DFT results

* HfTeF2 (P4/mmm), -2% biaxial strain in the (001) plane: DFT-PBEsol (remark: doubtful) lowest zone-center optical phonon frequency (negative if imaginary) -114.2 cm^-1
* CdSiO3 (Pmn21): SevenNet-l3i5 (machine-learned potential) E_form -1.86 eV/atom [measured: CdSiO3 (monoclinic, P21/c): formation enthalpy -1189 kJ/mol (298 K)]
* alpha-GeSe, uniaxial strain ε = -0.75% along [001]: r²SCAN+rVV10 maximum first-shell Se–neighbour separation r_max 2.564 Å, average transverse strain 0.190 %
* SnIn2Se4 (I-4m2, no. 119): DFT-PBE E_form -0.36 eV/atom
* Fe3AlB (Pm-3m): LAK N(E) within ~0.2 eV of E_F 0.844 states/eV per atom, DOS spin polarization near E_F -71.35 %, largest atomic spin magnetic moment 2.593 Bohr magnetons
* CdSnO3 (C2/m, no. 12), -3.6% (001) biaxial strain, out-of-plane dimension fixed: DFT-PBEsol calculated energy band gap 0.64 eV [measured: unstrained CdSnO3 (Pnma): band gap 3.0 eV (powder)]
* Si6Ge5C (Cm, no. 8), under +3.6% shear between [001] and [010]: HSEsol calculated direct gap E_g,dir 0.951 eV
* alpha-Si3N4 (P31c), -1% biaxial strain in the (0001) plane: HSE06@PBE calculated energy band gap 6.29 eV [measured: unstrained Si3N4 (P31c): optical gap 5.6 eV (powder, diffuse reflectance edge)]
* ordered InSe0.25S0.75 (P-3m1, no. 164), P-3m1-ordered, unlike-pair fraction 17%: PBE+D3(BJ) E_form -0.57 eV/atom
* ordered PtSe1.75Te0.25 (Cm, no. 8), -2.4% (001) biaxial strain, out-of-plane dimension fixed: r²SCAN+D3(BJ) N(E) within ~0.4 eV of E_F 0.258 states/eV per atom, E_strain 11.53 meV atom⁻¹, average in-plane stress (tensile positive) -3.756 GPa
* TiMoN2 (Pmm2, no. 25), under biaxial strain of +2% in the (100) plane: DFT (LDA) (remark: doubtful) N(E) within ~0.2 eV of E_F 0.106 states/eV per atom
* SnSi3 (P-4m2): HSE06@PBE calculated direct gap E_g,dir 1.034 eV
* Fe (I4/mmm): DFT-PBE N(E) within ~0.4 eV of E_F 1.291 states/eV per atom, largest atomic spin magnetic moment 1.644 Bohr magnetons [measured: Fe (γ (fcc), Fm-3m): ordered moment 0.7 μB (for Fe, approximate, metastable γ-Fe at low temperature)]
* Sc2Ge2Se5 (P-3m1): HSEsol calculated direct gap E_g,dir 1.148 eV
* SrAl2SnO6 (R32, no. 155): SCAN calculated direct gap E_g,dir 1.210 eV
* ReO3-type AlF3, under biaxial strain of +2% in the (001) plane: DFT-r2SCAN effective mass of electrons 0.56 mₑ
* NbSnS4 (P2/m), -2.25% uniaxial strain along [010], other dimensions held: PBE+D3(BJ) (remark: doubtful) E_strain 4.132 meV atom⁻¹
* GeBi2I2 (R-3m, no. 166): PBE+D3(BJ) calculated energy band gap 0.00 eV
* AlTaN2O (Fmmm, no. 69): MACE-MPA-0 (machine-learned potential) lowest zone-center optical phonon frequency (negative if imaginary) -353.8 cm^-1
* K2Na2PBr (P4mm, no. 99): DFT-PBE K_0 15 GPa
* ordered Ga0.5Al0.5P (R3m, no. 160): PBE+D3(BJ) mean atomic volume 20.3 Å3/atom
* CdAl2SiO6 (P-3m1, no. 164): PBE+D3(BJ) effective mass of electrons 0.39 mₑ
* CdZn2Te3 (P3m1), +2% uniaxial strain along [1-100]: bond-order (force field) E_strain 1.572 meV atom⁻¹, uniaxial normal stress (compression negative) 0.671 GPa
* Bi2SbS3 (P-3m1, no. 164), under 1 GPa pressure: DFT-PBEsol (remark: doubtful) total DOS at the Fermi energy 0.506 states/eV per atom
* ordered HgSe0.5Te0.5 (R3m, no. 160), fixed Cd2SeTe cell: DFT (LDA) (remark: without LO-TO splitting) top zone-centre optical mode 174 cm^-1
* CuGaOTe (P3m1, no. 156), under 4.5 GPa pressure: PBE+U N(E) within ~0.2 eV of E_F 0.421 states/eV per atom, average Fermi velocity 4.919 10⁵ m/s
* NaCl-type YAs: DFT-PBEsol Poisson's ratio ν_H in the Hill approximation 0.232, v_L (polycrystal) 5.201 km/s, transverse sound velocity v_t of the polycrystalline aggregate 3.073 km/s, Debye temperature derived from elastic moduli 352.5 K
* ordered Ga0.5Al0.5As (P3m1, no. 156), under biaxial strain of -1.5% in the (0001) plane: HSE06@PBE calculated direct gap E_g,dir 1.691 eV
* ordered Ti0.5Hf0.5WSi2 (Pmm2, no. 25), under biaxial strain of +2.4% in the (001) plane: DFT (LDA) maximum first-shell Hf–neighbour separation r_max 3.040 Å, lattice strain perpendicular to the (001) planes -2.247 %
* AlFe3O6 (R3, no. 146): PBE+U (remark: doubtful) hole effective mass m_h* harmonically averaged over directions 1.927 mₑ
* PtSTe (P-6m2, no. 187): optB88-vdW mean atomic volume 22.7 Å3/atom
* wurtzite CdSe: DFT-PBE calculated energy band gap 0.52 eV [measured: band gap 1.74 eV (hexagonal)]